Compound  Space group  Case  Functional  Remark  Result  expt.
Ga9Al7O24  P1  -  hybrid DFT (HSE06)  -  calculated E_g (direct) 5.30 eV; calculated band gap with SOC 5.30 eV  -
Ba18Y11RhMo6O54  P-1  -  DFT (r2SCAN)  -  E_f -3.11 eV per atom  -
ReO3-type aluminium fluoride  -  -  hybrid DFT (HSE06)  -  calculated bandgap energy 10.13 eV  AlF3 (R-3c): band gap = 11.0 eV (approximate value)
(001)-oriented Sc5Zr2Ta3Os10 surface  C2/m  -  DFT (r2SCAN)  -  workfunction 3.49 eV  -
Cu2RuSiSe4  I-42m  -  hybrid DFT (HSE06)  -  E_f -0.26 eV per atom  -
K2NiF4-type strontium orthotitanate  -  -  hybrid DFT (HSE06)  -  calculated bandgap energy 3.52 eV  optical gap = 3.46 eV (from a Tauc plot for an indirect gap, at an unstated temperature, by diffuse reflectance, on a powder)
CrVO4-type gallium phosphate  -  ion: H, by: interstitial, directions: 1  HSE06 (on a learned potential's structures, which DFT didn't relax again where its forces were small, with any size correction from that potential's own relaxations, and in HSE06's lattice)  -  HSE06-calculated migration energy E_m of H_i along the easiest route 0.18 eV  -
tin(II) telluride (SnTe)  Pnma  (101) surface plane  DFT (r2SCAN)  -  surface energy 0.14 J/m^2  -
NiPt7  Fm-3m  -  DFT (r2SCAN)  -  average volume per atom 14.9 Å^3/atom  -
Fe7Be6Al  P4/mmm  -  DFT (r2SCAN)  -  calculated density 5.59 g/cm3; energy relative to the most stable decomposition products 105 meV per atom; E_coh per atom 4.32 eV per atom; DOS at the Fermi level 0.37 per eV per atom  -
Ni3Cu2  C2/m  -  DFT-PBEsol  -  E_f 0.01 eV per atom  -
Ni6Al2C  Fm-3m  -  DFT (r2SCAN)  -  bulk elastic modulus 209 GPa  -
Mg4Cd4Se3S5  P-4m2  -  the study of doping limits (r2SCAN, against HSE06's band edges)  -  lowest Fermi level attainable by p-type doping, referenced to the VBM -0.21 eV; n-type Fermi-level limit below E_C -0.46 eV; higher of the two doping limits, each measured into the gap from its band edge -0.21 eV  -
(001)-oriented Zr2Ti19Al39 surface  Pmmm  -  DFT (r2SCAN)  -  surface energy 1.70 J/m^2  -
2H-molybdenum diselenide  -  -  DFT (r2SCAN)  -  E_f -0.75 eV per atom  formation enthalpy = -234.4 kJ/mol (298 K, fluorine combustion calorimetry)
(01-18)-oriented CaZr3C2N2 surface  R-3m  -  DFT (r2SCAN)  on (01−18), with the saddle 0.26 eV below the gas  r2SCAN NH3(g) dissociative chemisorption barrier 0.00 eV  -